First-principles data

Formula, Space group, System, Theory, Result, observed
In3PSb2(010), "Imm2, orthorhombic", 13.4 Å thick film, HSE06+D3(BJ), theoretical E_g 1.05 eV, -
TaMo(010), "Cmmm, orthorhombic", 7.0 Å thick film, DFT (PBE), average nearest-neighbor distance ⟨d_NN⟩ 2.754 Å; extent of the slab's atomic coordinates along the surface normal 4.684 Å; shortest interatomic distance 2.742 Å, -
h-TiAl2, -, -, MEAM (force field), mean atomic volume 16.5 Å3/atom, volume = 16.09 Å³/atom (diffraction)
CdCl2, "R-3m, rhombohedral", "atomically thin sheet, layer number N = 1", PBEsol+D3(BJ), cleaving energy 0.28 J/m^2, -
Ga2Al2N3P, "Pmm2, orthorhombic", -, DFT-LDA, lattice constant a 3.303 Å; lattice parameter b 3.307 Å; unit cell dimension c 9.183 Å, -
ordered In0.25Ga0.75AlO3, "R3, rhombohedral", -, AM05, hole effective mass m_h* harmonically averaged over directions 2.236 mₑ, -
Ta4C3, "R3m, rhombohedral", "neutral oxygen in an interstitial position, calculated in a cell of 28 atoms", DFT (r2SCAN), largest atomic shift in the host crystal 0.069 Å, -
LaTi3Si4, "Pm, monoclinic", -, DFT (r2SCAN), lattice constant a 5.202 Å; lattice parameter b 3.697 Å; angle between the a and c axes of the conventional cell 92.07 degrees, -